Computed values

GGA-PBEsol gives thortveitite-type yttrium disilicate a length of lattice vector a of 6.854 Å, a b of 8.966 Å, a c-axis lattice parameter of 4.740 Å, a ρ of 4.030 g cm⁻³, a mean NN distance of 1.746 Å and a lattice angle β of the conventional cell of 101.8 deg. In experiments on it, a = 6.9, b = 8.98, c = 4.72 Å (on the paper's own axes) and the density is 4.05 g/cm³ (keiviite, monoclinic, thortveitite group).
GGA-PBEsol predicts that rhombohedral cesium germanium bromide (R3m, #160) has a length of lattice vector a of 7.753 Å and a c-axis lattice parameter of 9.596 Å. As measured, it has a = 7.899, c = 9.998 Å (powder X-ray diffraction).
r2SCAN meta-GGA predicts that ordered HfSn₀.₅Si₀.₅O₄ (Cmm2, #35) has a length of lattice vector a of 6.546 Å, a b of 6.588 Å and a c-axis lattice parameter of 6.171 Å.
r2SCAN meta-GGA gives ordered In₀.₅Al₀.₂₅Ga₀.₂₅Sb₀.₇₅As₀.₂₅ (P1, #1) a length of lattice vector a of 4.406 Å, a b of 7.636 Å and a c-axis lattice parameter of 7.642 Å.